Computed values

When F6KNaSn (space group P312, trigonal) is calculated with PBEsol, the volume is 17.6 Å^3/atom. Measurements on F6KNaSn (Pna21) find a volume of 15.98 Å³/atom (diffraction).

We ran r2SCAN on CaMo2O5 (space group P2_1/m, monoclinic) (-1.5% (100) biaxial strain) and found that its volume is 12.8 Å^3/atom.

We ran HSE12s on Al3CuSn2Y3 (space group P-62m, hexagonal) and found that its volume is 21.9 Å^3/atom.

We ran HSE06+D3(BJ) on Ta2O5 (ditantalum pentoxide) (space group Pmmn, orthorhombic) and found that its volume is 13.6 Å^3/atom. As measured, Ta2O5 (Pmmm) has a volume of 12.73 Å³/atom (diffraction).

When HfMnCuRh (space group F-43m) is calculated with LDA, the volume is 14.4 Å^3/atom.

When GaIn2P3Y6 (space group C2/m, monoclinic) is calculated with PBEsol, the volume is 24.6 Å^3/atom.

We ran HSE06 on fluorite-type AuIn2 and found that its volume is 23.8 Å^3/atom. In the lab, AuIn2 (Fm-3m) shows a volume of 22.91 Å³/atom (diffraction).

When SrCaAl2Si2O8F2 (space group C2) (-2.25% biaxial strain in the (010) plane) is calculated with PBEsol, the volume is 10.7 Å^3/atom.